Simulation summary

compound	space group	system	theory	remark	result	observed
rhombohedral Pb3Se4Sn	R-3m	-	TPSSh	-	calculated lowest direct band-gap energy E_dir 0.482 eV	-
orthorhombic SSe2Y2	Immm	-	WC	-	calculated lowest direct band-gap energy E_dir 1.476 eV	-
tetragonal AgPd5Se	P4/mmm	-	DFT (PBEsol)	-	average volume per atom 15.7 Å3/atom	-
tetragonal HfNi4	I4/m	-	HSE06 hybrid DFT	-	ΔEf -0.20 eV per atom	-
orthorhombic ordered Cd0.75Zn0.25Te	Pmm2	-	HSE06 hybrid DFT	-	density ρ 5.631 g/cm3; average nearest-neighbor distance ⟨dNN⟩ 2.754 Å; length of lattice vector a 4.556 Å; length of lattice vector b 9.134 Å; c lattice constant 6.470 Å; mean separation ⟨d⟩ between tellurium and its 4 closest neighbors 2.798 Å	-
Sc6WO12	R-3	on the lattice of Ti6WO12	r2SCAN meta-GGA	without LO-TO splitting	top zone-centre optical mode 934 cm^-1	-
CaMnSe2O8	C2/m	on the lattice of CaMnS2O8	PBEsol+DMFT	-	largest persistent d-electron local moment in the paramagnet 4.833 μB; largest equal-time local magnetic moment of any d shell 4.850 μB	-
theta-Al2O3	-	under uniaxial strain of -1.5% in the [010] direction	BLYP	-	mean high-frequency relative permittivity 3.037; polarization-averaged long-wavelength refractive index 1.743	unstrained Al2O3 (corundum, R-3c): refractive index 1.76 (average value); unstrained Al2O3 (sapphire, R-3c): electronic permittivity 3.071 (single crystal, extrapolated from visible refractive index, refractive index dispersion)
trigonal AlKO2	P-3m1	-	r2SCAN meta-GGA	-	calculated energy gap 5.13 eV	-
PrRuSi	P4/nmm	-	r2SCAN meta-GGA	-	average volume per atom 21.0 Å3/atom	volume 20.15 Å³/atom (diffraction)
tetragonal MgTe	P4/nmm	-	HSE06+D3	-	average volume per atom 31.2 Å3/atom	MgTe (P63mc): volume 32.42 Å³/atom (diffraction)
rhombohedral ordered PbGeS0.5Te1.5	R3m	-	N12	-	calculated energy gap 0.65 eV	-
tetragonal PtScY	P4/nmm	-	AM05	-	ΔEf -0.84 eV per atom	-
tetragonal AgI2Tl	I4/mcm	under an applied pressure of 4 GPa	optPBE-vdW	-	calculated lowest direct band-gap energy E_dir 1.355 eV	-
rhombohedral ordered Hg0.2Cd0.8S0.2Te0.8	R3m	-	SOGGA	-	ΔEf -0.31 eV per atom	-
cubic Cu4RuTi	F-43m	-	WC	-	electronic density of states near the Fermi level (within about 0.2 eV) 1.054 states/eV per atom	-
Rb2InBiI6	R-3	-	r2SCAN meta-GGA	-	average volume per atom 48.6 Å3/atom	-
tetragonal CoRuScZr	P4mm	-	PET-OMat-S (machine-learned potential)	-	lowest Γ-point phonon frequency excluding acoustic modes (imaginary reported as negative) 120.4 cm^-1	-
tetragonal AlB4N5	I-4	under an applied pressure of 6 GPa	r2SCAN meta-GGA	without LO-TO splitting	top zone-centre optical mode 1066 cm^-1	-
tetragonal ordered CuIn0.5Ga0.5S2	I-4	[001], [110] shear strain component = +1.8%	DFT-LDA	-	calculated energy gap 0.34 eV	-
Au2Al3	P-3m1	-	DFT (PBEsol)	-	electronic density of states near the Fermi level (within about 0.2 eV) 0.283 states/eV per atom; elastic modulus C11 166.1 GPa; elastic modulus C12 113.0 GPa; elastic modulus C13 76.24 GPa; elastic modulus C33 127.9 GPa; elastic modulus C44 15.21 GPa	-
rhombohedral KLi2P	R-3m	-	RPA@r2SCAN	-	ΔEf -0.66 eV per atom	-
Mg5ZnTe6	P-31m	-	r2SCAN+SOC	-	ΔEf -0.85 eV per atom	-
tetragonal CaGaSiZn2	I4mm	in the unit cell of SrZn2GaSi	DFT (PBEsol)	-	lowest Γ-point phonon frequency excluding acoustic modes (imaginary reported as negative) 69.24 cm^-1	-